Calculated properties

When the (010) face of ordered Mg0.5Zn0.5O [Pmc21, no. 26] (5.7 Å thick film) is calculated with DFT (PBE), the surface energy is 0.9 J/m².
When the (110) surface of MgTe [F-43m] (4.6 Å film) is calculated with PBEsol+SOC, the ionization energy is 5.9 eV.
We ran WC on TiIrSi2 [P21/m] and found that its density of states within about 0.2 eV of the Fermi level is 0.537 states/eV per atom.
When the (100) face of Y2Ni2Al [Immm, no. 71] (8.3 Å thick film) is calculated with DFT (PBEsol), the density of states within about 0.2 eV of the Fermi level is 0.882 states/eV per atom.
When a neutral S-site vacancy (next to 1 Ta and 2 Zr) in TaZrS4 [P2/m, no. 10] (supercell size: 24 atoms) is calculated with r²SCAN+D3(BJ), the density of states within about 0.4 eV of the Fermi level is 0.413 states/eV per atom.
In the lab, Si (Fd-3m) shows a volume of 20.02 Å³/atom (298 K, diffraction). We ran WC on silicon (Si) and found that its volume is 20 Å³ per atom.
We ran DFT (PBE) on the (11-20) face of tantalum arsenide (TaAs) [P-6m2, no. 187] (6.8 Å thick film) and found that its electron affinity is 4.4 eV.
When a Sn substitutional on Al (site 3 of 5) in ordered W0.5Mo0.5Al5 [P312, no. 149] (substitution level 1/30) is calculated with DFT (PBE) (remark: doubtful: it includes the strain energy of another functional's geometry), the substitution energy is 1.5 eV.
We ran AM05 on the (010) face of MgCd2HgSe4 [Cm, no. 8] (8.6 Å thick film) and found that its surface energy is 0.3 J/m².
We ran DFT (PBEsol) on the (11-20) face of MnFeNi [P3m1, no. 156] (3.6 Å thick film) (remark: doubtful) and found that its mean distance to the nearest neighbour is 2.230 Å, its distance between the film's outermost nuclei is 2.309 Å and its shortest distance between two atoms is 2.110 Å.
We ran DFT (PBEsol) on the (010) surface of NbMo5 [Cmmm] (6.7 Å film) and found that its density of states within about 0.2 eV of the Fermi level is 0.963 states/eV per atom.
When sodium tetraselenophosphate (Na3PSe4) [P-421c, no. 114] is calculated with PET-OMAD-S (machine-learned potential), the volume is 24 Å³ per atom.
We ran WC on the (11-20) face of GaAl2P3 [P3m1, no. 156] (3.9 Å thick film) and found that its theoretical band gap is 2.1 eV.
When the (110) face of rocksalt scandium monosulfide [Fm-3m, no. 225] (3.6 Å thick film) is calculated with DFT (PBEsol), the work function is 3.2 eV.
When the (001) face of AuIn2Sb2 [P2/c, no. 13] (5.7 Å thick film) is calculated with DFT (PBEsol), the mean distance to the nearest neighbour is 2.721 Å, the distance between the film's outermost nuclei is 3.155 Å and the shortest distance between two atoms is 2.678 Å.
We ran SevenNet-l3i5 (machine-learned potential) on Ir3Rh [I4/mmm] and found that its volume is 14 Å³ per atom.
When a neutral native W interstitial in 2H-WSSe (supercell size: 24 atoms) is calculated with r²SCAN+rVV10 (remark: doubtful: the cells may differ in a second way, such as a distortion that only some of them made, so their differences needn't come from the stated change), the largest shift of a host atom is 1.011 Å.
We ran PET-MAD-S 1.6 (machine-learned potential) on potassium pentafluoroaluminate (K2AlF5) [P4/mmm, no. 123] and found that its formation energy is -3.5 eV per atom.
When Mg3ZnGe4Te12 [Pm, no. 6] is calculated with HSE06 hybrid DFT, the theoretical band gap is 0.3 eV.
In the lab, bulk GaP (zincblende, F-43m) shows a band gap of 2.25 eV (indirect). When the (110) face of gallium phosphide (GaP) (17.5 Å thick film) is calculated with HSE06@PBE, the theoretical band gap is 1.7 eV.
When the (100) surface of Cu3Si [I4/mmm] (7.2 Å film) is calculated with revPBE (remark: doubtful: it includes the strain energy of another functional's geometry), the surface energy is 1.1 J/m².
We ran MACE-MPA-0 (machine-learned potential) on the (100) surface of Ru3Ga [I4/mmm] (3.7 Å film) and found that its surface energy is 2.0 J/m².
When a Te substitutional on As in Sr2AsF [P4/mmm, no. 123] ((001) biaxial strain ε_∥ = -3% (ordered-cell indexing), 1 of 8 sublattice sites) is calculated with DFT (PBEsol), the lattice constant a is 4.848 Å, the lattice constant c is 4.146 Å, the mean distance from the doped site to its 8 nearest neighbours is 3.317 Å and the change in volume per atom is 1.015 %.
In the lab, Ti (P63/mmc) shows a plasma energy of 2.52 eV (Drude fit by eye to infrared optical constants). We ran DFT (PBE) on fcc titanium and found that its density of states within about 0.4 eV of the Fermi level is 1.704 states/eV per atom, its Drude plasma energy (mean over directions) is 5.779 eV and its resistivity times mean free path, ρλ (mean over directions) is 5.483 10⁻¹⁶ Ω m².